Calculated properties

Task: estimate the PET-OMAD-S (machine-learned potential) result for antifluorite Mg2Si (under biaxial strain of +1.5% in the (110) plane).
Answer: volume 21.5 Å^3/atom
In the lab, unstrained Mg2Si (Fm-3m) shows a volume of 21.22 Å³/atom (diffraction).

Task: estimate the LDA result for zircon-type AsLuO4.
Answer: volume 12.3 Å^3/atom
As measured, it has a volume of 12.53 Å³/atom (diffraction).

Q: What does LDA give for InGaP2 in P3m1?
A: The volume is 22.5 Å^3/atom.

Q: What does HSE06 give for As2BIn3PSb in Cm, No. 8?
A: The volume is 25.0 Å^3/atom.